Experiment gives InP (F-43m) a zone-centre TO phonon of 304 cm⁻¹ (300 K, Raman).
Q: What does optB86b-vdW give for zinc-blende InP (No. 216)?
A: The TO phonon at Γ is 291 cm⁻¹.

Task: estimate the HSEsol result for Cs₅P₅Se₁₂ (No. 81).
Answer: formation energy -0.71 eV per atom

In the lab, AlAs (F-43m) shows a static permittivity of 10.1 (zincblende, 300 K).
Q: What does DFT-HSE06 give for zinc-blende AlAs?
A: The static dielectric constant is 10.1.

In the lab, NbAu2 (P6/mmm) shows a volume of 16.69 Å³/atom (diffraction).
Task: estimate the vdW-DF-cx result for NbAu₂ (No. 191).
Answer: volume 16.9 Å³ per atom

In the lab, Mo2N (I41/amd) shows a volume of 11.76 Å³/atom (diffraction).
Q: What does MS2 give for Mo₂N (No. 141)?
A: The volume is 11.8 Å³ per atom.

As measured, TaN (phase not stated) has a formation enthalpy of -252.4 kJ/mol (298 K).
Q: What does B3LYP give for cubic TaN?
A: The formation energy is -0.78 eV per atom.

Experiment gives CaWO4 (I41/a) a shear modulus of 37.23 GPa (tetragonal, 293 K, Hill average of measured adiabatic single-crystal elastic constants), a Young's modulus of 96 GPa, a Poisson's ratio of 0.29, a C11 of 146 GPa (tetragonal, single crystal, 298 K), a C12 of 65.2 GPa (1.5 K, ultrasound velocities) and a C13 of 50.4 GPa (single crystal, 293 K).
Q: What does revPBE+D3 give for CaWO₄ (No. 88)?
A: The isotropic shear modulus is 35.3 GPa, the isotropic Young's modulus is 91.5 GPa, the isotropic Poisson's ratio is 0.297, the elastic constant C11 is 138 GPa, the elastic constant C12 is 57.2 GPa and the elastic constant C13 is 43.1 GPa.

Task: estimate the vdW-DF3-opt2 result for monticellite (CaMgSiO₄).
Answer: elastic constant C33 224 GPa, elastic constant C44 61.4 GPa and elastic constant C66 49.9 GPa

Q: What does HSE06+D3 give for half-Heusler TiCoSb (F-43m)?
A: The elastic constant C33 is 341 GPa, the elastic constant C44 is 86.7 GPa and the elastic constant C66 is 86.7 GPa.

Measurements on Ge3N4 (Fd-3m) find a = 8.213 Å (γ, spinel).
Q: What does HSE06+D3 give for cubic spinel Ge₃N₄?
A: The lattice constant a is 8.134 Å.

Task: estimate the r2SCAN+D3 result for Zn₂In₂S₅ (No. 160).
Answer: formation energy -0.79 eV per atom

Task: estimate the PBE+D3 result for Cs2CuNbSe4 (Fddd).
Answer: formation energy -0.93 eV per atom

In the lab, CsBr (Pm-3m) shows a band gap of 7.3 eV.
Q: What does CAM-B3LYP give for B2 CsBr (after r2SCAN+rVV10 structural relaxation)?
A: The calculated least direct gap is 8.64 eV.

In experiments on GaN (P63mc), the bulk modulus is 210 GPa (wurtzite, 300 K, adiabatic, from the measured elastic constants).
Q: What does r2SCAN+D4 give for wurtzite GaN (No. 186)?
A: The bulk modulus is 202 GPa.

Task: estimate the DFT (LDA) result for bixbyite In₂O₃ (No. 206).
Answer: elastic constant C33 257 GPa, elastic constant C44 64.7 GPa and elastic constant C66 64.7 GPa

Task: estimate the DFT-r2SCAN result for Cs₂CuCl₄ (No. 62).
Answer: longitudinal speed of sound 2.43 km/s, transverse speed of sound 1.16 km/s and Debye temperature 119 K

Measurements on BAs (F-43m) find a zone-centre TO phonon of 704 cm⁻¹ (zincblende, 11B-dominated mode in natural-isotope BAs, no LO-TO splitting observed, Raman spectroscopy).
Task: estimate the revTPSS result for zinc-blende BAs.
Answer: TO phonon at Γ 686 cm⁻¹

In experiments on YbS (Fm-3m), the volume is 22.87 Å³/atom (diffraction).
Q: What does DFT (LDA) give for rock-salt YbS?
A: The volume is 19.6 Å³ per atom.

In the lab, Ca2InNbO6 (P21/c) shows a volume of 12.52 Å³/atom (diffraction).
Task: estimate the HSEsol result for Ca₂InNbO₆ (No. 14).
Answer: volume 12.1 Å³ per atom

In experiments on Ga4SnSe7 (Pc), the volume is 26.25 Å³/atom (293 K, diffraction).
Q: What does DFT (LDA) give for Ga₄SnSe₇ (No. 7)?
A: The volume is 25.1 Å³ per atom.

Q: What does r2SCAN+D4 give for Heusler Ru2HfSn (Fm-3m)?
A: The formation energy is -0.70 eV per atom.

Experimentally, NbO2 (I41/a) has a volume of 11.68 Å³/atom (diffraction).
Q: What does PET-MAD (a learned potential that was trained on r2SCAN), at its own relaxed structure and not DFT's give for alpha-NbO2 (I41/a)?
A: The volume is 11.7 Å³ per atom.

Measurements on HfV2 (Fd-3m) find a = 7.382 Å (polycrystal, 295 K, powder X-ray diffraction).
Task: estimate the vdW-DF3-opt2 result for cubic Laves phase HfV₂.
Answer: lattice constant a 7.245 Å

In the lab, Ti3SiC2 (P63/mmc) shows a = 3.07, c = 17.67 Å.
Q: What does MS2 give for Ti3SiC2 (P63/mmc)?
A: The lattice constant a is 3.062 Å and the lattice constant c is 17.651 Å.

Task: estimate the MS2 result for cubic Laves phase HoIr₂.
Answer: formation energy -0.78 eV per atom

Q: What does PBE+U give for 6H-B Ba₃NiSb₂O₉ (remark: of the electrons alone, at long wavelengths)?
A: The refractive index is 2.20 and the birefringence is 0.0541.

Experiment gives LiI (Fm-3m) a static permittivity of 16.85.
Q: What does r2SCAN+D4 give for LiI (No. 225)?
A: The static dielectric constant is 17.0.

Experimentally, NH4Cl (solid, Pm-3m) has a bulk modulus of 18.5 GPa (single crystal, 290 K, single-crystal elastic constants).
Q: What does PBE+D3 give for NH₄Cl (No. 215)?
A: The bulk modulus is 27 GPa.

As measured, YS (Fm-3m) has a volume of 20.65 Å³/atom (diffraction).
Task: estimate the LAK result for rock-salt YS (No. 225).
Answer: volume 21.8 Å³ per atom

When ThC (Fm-3m) is measured, a = 5.338 Å (NaCl type).
Task: estimate the LAK result for rock-salt ThC (No. 225).
Answer: lattice constant a 5.413 Å

Experiment gives Al2O3 (R-3c) a C33 of 501 GPa (corundum, 298 K), a C44 of 147 GPa (trigonal, single crystal, 298 K, adiabatic) and a C66 of 167.2 GPa (trigonal (rhombohedral), single crystal).
Q: What does PBE0 give for α-Al₂O₃ (No. 167)?
A: The elastic constant C33 is 503 GPa, the elastic constant C44 is 149 GPa and the elastic constant C66 is 167 GPa.

Q: What does G0W0 from HSE06 give for RbY(TeO3)2 (Pnma) (on the r2SCAN structure)?
A: The calculated band gap is 5.68 eV.